As measured, PbI2 (hexagonal, P-3m1) has a band gap of 2.3 eV (300 K, direct).
Task: estimate the PBE0@PBE result for PbI$_2$ (lead(II) iodide) (P4$_2$/mnm).
Answer: calculated direct band gap 3.522 eV

Q: What does vdW-DF give for a two-dimensional structure of WMoS$_4$ (uniaxial strain of +2% in the sheet plane, transverse to the shortest primitive vector)?
A: The calculated direct band gap is 1.534 eV.

Task: estimate the HSE06@PBE result for InAlO$_3$ (R3c) (under biaxial strain of +0.5% in the (10$\bar{1}$0) plane).
Answer: calculated direct band gap 3.772 eV

Q: What does HSE06 give for Cu2CdSnTe4 (I-42m) (at 1.5 GPa)?
A: The calculated direct band gap is 0.694 eV.

Q: What does GW (G₀W₀@PBE) give for ScGaO3 (P63/mmc)?
A: The calculated direct band gap is 4.813 eV.

Task: estimate the HSE06@PBE result for ZnAl$_2$SiO$_6$ (P$\bar{3}$m1) (under 3 GPa pressure).
Answer: calculated direct band gap 2.705 eV

Q: What does SCAN give for BaTiTe$_2$H$_2$ (Pmm2) (under biaxial strain of +2.25% in the (100) plane)?
A: The calculated direct band gap is 0.191 eV.

Q: What does vdW-DF-cx give for KCaCO3F (P-6m2) (-1% biaxial strain in the (0001) plane)?
A: The calculated direct band gap is 4.600 eV.

Task: estimate the PBEsol result for a two-dimensional structure of In$_3$Se$_2$S.
Answer: calculated direct band gap 1.790 eV

Q: What does PBE0 give for SiGe$_5$P$_8$ (Pm)?
A: The calculated direct band gap is 1.192 eV.

Task: estimate the HSE06 result for double perovskite cesium sodium yttrium chloride.
Answer: calculated direct band gap 6.602 eV

Experiment gives unstrained WS2 (P63/mmc) a smallest direct gap of 2.0 eV (300 K, A exciton transition energy, exciton binding not added).
Task: estimate the LDA (VWN) result for 2H-WS2 (P63/mmc) (+3% biaxial strain in the (0001) plane, other dimensions held).
Answer: calculated direct band gap 1.343 eV

Q: What does PBE0@PBE give for sinoite (disilicon dinitride oxide) (under biaxial strain of -1% in the (100) plane)?
A: The calculated direct band gap is 7.352 eV.

Q: What does HSEsol give for a two-dimensional structure of Bi$_2$Br$_2$ClI$_3$?
A: The calculated direct band gap is 3.521 eV.

Q: What does PBEsol give for SrCaHfTiO$_6$ (F$\bar{4}$3m) (cell parameters taken from SrCaHfFeO$_6$)?
A: The calculated direct band gap is 2.619 eV.

Q: What does HSE06@PBE give for ZrOSe (P-4m2)?
A: The calculated direct band gap is 1.903 eV.

Task: estimate the WC result for InAl$_2$Sb$_3$ (P3m1) (+0.5% uniaxial deformation along [0001]).
Answer: calculated direct band gap 0.583 eV

Experiment gives CdS0.8Te0.2 (alloy, wurtzite, P63mc) an optical gap of 2.0 eV (film, direct allowed transition, optical transmission).
Q: What does HSE06 give for Cd$_5$S$_4$Te (R3m)?
A: The calculated direct band gap is 0.626 eV.

Q: What does PBE give for MgSnO3 (I4/mcm)?
A: The calculated direct band gap is 1.657 eV.

Q: What does GFN1-xTB (tight binding) give for W$_2$SSe$_3$ (P$\bar{3}$m1) (under 1.5 GPa pressure)?
A: The calculated direct band gap is 1.243 eV.

Task: estimate the rev-vdW-DF2 result for CdSnO$_2$ (P4mm) (cell parameters taken from MgSnO$_2$).
Answer: calculated direct band gap 0.930 eV

When InGaS3 (P61) is measured, the band gap is 2.73 eV (imaging spectroscopic ellipsometry).
Task: estimate the PBE0@PBE result for InGaS$_3$ (R$\bar{3}$).
Answer: calculated direct band gap 1.908 eV

Task: estimate the HSE03 result for Li$_4$TiO$_4$ (lithium orthotitanate) (Cmcm) (-1% uniaxial deformation along [001]) (remark: doubtful: the step to a band edge, which was taken from another method's bands, may not hold here).
Answer: calculated direct band gap 6.062 eV

In experiments on SiC (cubic, F-43m), the smallest direct gap is 6.0 eV (300 K).
Task: estimate the TPSS result for 21R-silicon carbide.
Answer: calculated direct band gap 2.905 eV

Measurements on TeO2 (P41212) find a smallest direct gap of 3.79 eV (alpha-TeO2 (paratellurite), powder, diffuse reflectance spectroscopy).
Task: estimate the HSE06@PBE result for α-TeO2 (P41212).
Answer: calculated direct band gap 4.170 eV

In experiments on unstrained LaCuOSe (ZrCuSiAs type, P4/nmm), the band gap is 2.8 eV.
Q: What does HSEsol give for LaCuOSe (lanthanum copper oxyselenide) (P4/nmm) ((001) plane strained biaxially by -2.4%, remaining dimensions unchanged)?
A: The calculated direct band gap is 2.597 eV.

Task: estimate the GW (G₀W₀@PBE) result for C$_3$Si (P$\bar{4}$m2) (under biaxial strain of -1% in the (001) plane).
Answer: calculated direct band gap 2.772 eV

As measured, MgGeN2 (Pna21) has a band gap of 4.28 eV (film, optical transmittance).
Q: What does r2SCAN give for MgGeN2 (R3m)?
A: The calculated direct band gap is 0.614 eV.

Task: estimate the PBEsol result for Sc$_2$AlGaO$_6$ (R$\bar{3}$) (under 15 GPa pressure).
Answer: calculated direct band gap 4.469 eV

Experiment gives BaTiO3 (Pm-3m) a band gap of 3.41 eV (thermal gap from high-temperature equilibrium conductivity (above 600 C), conductivity minimum vs PO2).
Task: estimate the HSEsol result for cubic BTO.
Answer: calculated direct band gap 3.256 eV

When ZrO2 (monoclinic, P21/c) at ambient pressure is measured, the smallest direct gap is 5.3 eV (electron energy loss spectroscopy).
Q: What does RPBE give for c-zirconium dioxide (under 1.5 GPa pressure)?
A: The calculated direct band gap is 3.803 eV.

Q: What does GW (G₀W₀@PBE) give for NaInClBr (P4mm)?
A: The calculated direct band gap is 3.796 eV.